DFT results

- IrAuIn$_2$ (Pmmm): HSE06 hybrid DFT computed band gap 0.00 eV
- powellite (calcium molybdate): r2SCAN meta-GGA computed band gap 3.81 eV [lab value: band gap = 3.87 eV (powder, optical band gap)]